{"compound": "zincblende indium(III) arsenide", "system": "+2% uniaxial strain along [001], other dimensions held", "method": "GFN1-xTB (tight binding)", "strain energy [meV per atom]": 2.206, "uniaxial stress σ (positive in tension) [GPa]": 1.252}
{"compound": "MgTiO3", "space_group": "Pm-3m", "method": "MACE-MPA-0 (machine-learned potential)", "bulk modulus K [GPa]": 172, "expt.": "MgTiO3 (R-3): bulk modulus = 161 GPa (single crystal, high-pressure single-crystal X-ray diffraction)"}
{"compound": "Cu2Ga2HfSnO8", "space_group": "Imm2", "method": "LDA", "density of states within about 0.4 eV of the Fermi energy [states/eV per atom]": 0.355, "spin polarization ratio near the Fermi energy [%]": -21.82, "maximum site-projected spin moment [μ_B]": 0.139}
{"compound": "Ga2PBr", "space_group": "P3m1", "system": "on the lattice of Ga2PCl", "method": "rev-vdW-DF2", "density of states within about 0.4 eV of the Fermi energy [states/eV per atom]": 0.158}
{"compound": "rutile magnesium fluoride", "space_group": "P42/mnm", "system": "+1% biaxial strain in the (001) plane", "method": "HSE06@PBE", "theoretical band gap [eV]": 9.0, "expt.": "unstrained MgF2 (P42/mnm): band gap = 12.2 eV"}
{"compound": "CuCl2", "space_group": "P4/mmm", "method": "LDA", "enthalpy of formation [eV/atom]": -0.5, "expt.": "CuCl2 (C2/m): formation enthalpy = -220.1 kJ/mol, or -0.7604 eV/atom (298 K)"}
{"compound": "Ca3Cu2O4Cl2", "space_group": "I4/mmm", "system": "+1% biaxial strain in the (001) plane, other dimensions held", "method": "PBE", "strain energy [meV per atom]": 2.298, "average in-plane normal stress (+ tensile, − compressive) [GPa]": 2.680}
{"compound": "AlBN2", "space_group": "R3m", "system": "-1% biaxial strain in the (0001) plane", "method": "TPSS", "average electron effective mass [m₀]": 0.42}
{"compound": "Cu2BiSbS4", "space_group": "P21/m", "method": "revPBE", "remark": "doubtful: it includes the strain energy of another functional's geometry", "enthalpy of formation [eV/atom]": -0.2}
{"compound": "Ce4AuPdCu2", "space_group": "Pmmm", "method": "PET-OMat-S (machine-learned potential)", "G_VRH [GPa]": 23.16, "Young's modulus E in the Hill approximation [GPa]": 62.03}
{"compound": "bronze-phase titania", "system": "at 4 GPa", "method": "PBE", "remark": "without LO-TO splitting", "highest Γ-point phonon frequency [cm^-1]": 840, "expt.": "TiO2 (C2/m): highest zone-centre phonon = 857 cm⁻¹ (nanostructure, Raman spectroscopy)"}
{"compound": "K2Ca2Cl5Br", "space_group": "Cmmm", "method": "PBEsol", "average electron effective mass [m₀]": 0.44}